Calculated properties

SevenNet-l3i5 (machine-learned potential) gives NaZnAs (P4/nmm) (+2.25% biaxial strain in the (001) plane, other dimensions held) (remark: without LO-TO splitting) a top zone-centre optical mode of 172 cm-1.
rigid-ion Morse (force field) predicts that tetragonal perovskite BaO3Ti (biaxially strained by +2% in the (001) plane, cell otherwise fixed) (remark: doubtful; without LO-TO splitting) has a top zone-centre optical mode of 617 cm-1. Experimentally, unstrained BaO3Ti (tetragonal perovskite, P4mm) has a highest zone-centre phonon of 520 cm⁻¹ (powder, 300 K, Raman spectroscopy).
DFT (PBEsol) predicts that anti-NiAs-type NNb ([0001] axis strained uniaxially by +1.6%) (remark: without LO-TO splitting) has a top zone-centre optical mode of 644 cm-1.
DFT-LDA gives an isolated sheet of HfSeTe (remark: without LO-TO splitting) a top zone-centre optical mode of 214 cm-1.
r²SCAN+D3(BJ)-ATM predicts that α-quartz SiO2 (P3221) (+3% biaxial strain in the (0001) plane) (remark: without LO-TO splitting) has a top zone-centre optical mode of 1166 cm-1. In experiments on unstrained SiO2 (P3221), the highest zone-centre phonon is 1157 cm⁻¹ (1.5 K, infrared reflectivity fit).
DFT (PBEsol) predicts that cubic palladium nickel silicide (PdNiSi) (F-43m) (remark: without LO-TO splitting) has a top zone-centre optical mode of 294 cm-1.
PET-OMAD-S+D3(BJ) (machine-learned potential) predicts that InGaS2 (P-3m1) (remark: without LO-TO splitting) has a top zone-centre optical mode of 331 cm-1.
PET-OMAD-S (machine-learned potential) gives cubic Sn (Ia-3) (remark: without LO-TO splitting) a top zone-centre optical mode of 175 cm-1. In the lab, Sn (β-Sn, I41/amd) shows a highest zone-centre phonon of 126.6 cm⁻¹ (Γ5 mode, zero-pressure value of fit to pressure data, Raman spectroscopy).
vdW-DF gives hexagonal LaAgLi intermetallic (P-6m2) (remark: without LO-TO splitting) a top zone-centre optical mode of 350 cm-1.
DFT-LDA gives Cd4HgS5 (Imm2) (remark: without LO-TO splitting) a top zone-centre optical mode of 300 cm-1.
PET-OMat-S (machine-learned potential) predicts that rhombohedral cobalt platinum silicide (Co3PtSi4) (R3) (remark: without LO-TO splitting) has a top zone-centre optical mode of 394 cm-1.
DFT (PBEsol) predicts that trigonal titanium oxide (TiO2) (P3221) (remark: without LO-TO splitting) has a top zone-centre optical mode of 975 cm-1. In experiments on TiO2 (P42/mnm), the highest zone-centre phonon is 828 cm⁻¹ (300 K, polarised Raman).